Simulation summary

| compound | space group | case | method | remark | top optical phonon [cm-1] | expt. |
|---|---|---|---|---|---|---|
| NaPSeTe | R3m | - | PET-MAD-S 1.6 (machine-learned potential) | without LO-TO splitting | 314 | - |
| Mo₆CoCu | Pm3̄, No. 200 | - | EAM (force field) | without LO-TO splitting | 353 | - |
| GaAlAs₂ | P3m1, No. 156 | - | DFT-PBEsol | without LO-TO splitting | 354 | - |
| hcp nickel | P6₃/mmc, No. 194 | -2.4% equibiaxial strain in (112̄0) | ADP (force field) | without LO-TO splitting | 342 | - |
| hafnium silicon selenide | P4/nmm, No. 129 | - | PET-OMat-S (machine-learned potential) | without LO-TO splitting | 329 | - |
| InN | F-43m | -2% uniaxial strain along [111] | GFN1-xTB (tight binding) | without LO-TO splitting | 431 | InN (F-43m): highest zone-centre phonon 457 cm⁻¹ (film, Raman scattering) |
| InGa2AlAs4 | P-4m2 | - | PET-OMAD-S+D3(BJ) (machine-learned potential) | without LO-TO splitting | 372 | - |
| LaYAl₂O₆ | R32, No. 155 | -1.5% equibiaxial strain in (0001) | DFT-PBE | without LO-TO splitting | 758 | - |
| tantalum(IV) sulfide | - | ultrathin sheet, lattice fixed to that of HfS₂ | PET-OMAD-S (machine-learned potential) | without LO-TO splitting | 312 | - |
| CaCdBr₄ | C2/m, No. 12 | - | PET-OMat-S+D3(BJ) (machine-learned potential) | without LO-TO splitting | 220 | - |
| MgCd₂ZnO₄ | P3m1, No. 156 | - | DFT-PBEsol | without LO-TO splitting | 575 | - |
| Co2PtPd | Pmmm | - | EAM (force field) | without LO-TO splitting | 256 | - |
| NbSe2 | - | sheet | DFT-PBE | without LO-TO splitting | 285 | - |
| In₂Ga₃P₅ | C2, No. 5 | - | PET-MAD-S 1.6+D3(BJ) (machine-learned potential) | without LO-TO splitting | 372 | - |
| elpasolite cesium sodium indium chloride | - | under biaxial strain of +1.6% in the (001) plane, other dimensions fixed | DFT-PBEsol | without LO-TO splitting | 276 | unstrained Cs2NaInCl6 (Fm-3m): highest zone-centre phonon 294.6 cm⁻¹ (single crystal, Raman spectroscopy) |
| MgSnN2 | P3m1 | - | vdW-DF-C09 | without LO-TO splitting | 639 | - |
| MgH₂SeO₅ | C2/c, No. 15 | lattice fixed to that of MgH₂SO₅ | DFT-PBEsol | without LO-TO splitting | 2983 | - |
| LaHg2 | P6/mmm | on the lattice of LaGa2 | PET-OMat-S (machine-learned potential) | without LO-TO splitting | 240 | - |
| cubic cesium lead trifluoride | - | uniaxially strained by +1% along [001], zero transverse strain | DFT-PBEsol | without LO-TO splitting | 159 | - |
| GaZr | P-6m2 | - | DFT-r2SCAN | without LO-TO splitting | 242 | - |
| SrAlGa | P6̄m2, No. 187 | - | DFT-r2SCAN | without LO-TO splitting | 293 | - |
| elemental mercury | P6/mmm, No. 191 | - | PET-OMAD-S (machine-learned potential) | doubtful: it relaxed to a cell whose proportions differ from the given one's by over 8%; without LO-TO splitting | 68 | - |
| B₂NP | C2/m, No. 12 | - | PBE+D3(BJ) | without LO-TO splitting | 1246 | - |
| nickel disilicide | Fm3̄m, No. 225 | under 12 GPa | DFT-PBE | without LO-TO splitting | 358 | - |
| In₂ScAlN₄ | R3m, No. 160 | - | PET-OMat-S (machine-learned potential) | without LO-TO splitting | 629 | - |
| Fe4PbSi3 | R3 | - | MACE-MPA-0 (machine-learned potential) | without LO-TO splitting | 352 | - |
| Ga₃Al₂As₄Sb | R3m, No. 160 | - | GFN1-xTB (tight binding) | without LO-TO splitting | 382 | - |
| CoAl₃ | P4/mmm, No. 123 | - | EAM (force field) | without LO-TO splitting | 291 | - |
| CoCd₂ | Fddd, No. 70 | - | PET-OMat-S (machine-learned potential) | without LO-TO splitting | 213 | - |
| RuSi₂ | Fm3̄m, No. 225 | lattice fixed to that of NiSi₂ | DFT-r2SCAN | without LO-TO splitting | 370 | - |
| PrAlO₂S | P4/mmm, No. 123 | - | PET-OMat-S (machine-learned potential) | without LO-TO splitting | 509 | - |
| Al₂GaN₂As | P3m1, No. 156 | - | PBE+D3(BJ) | without LO-TO splitting | 621 | - |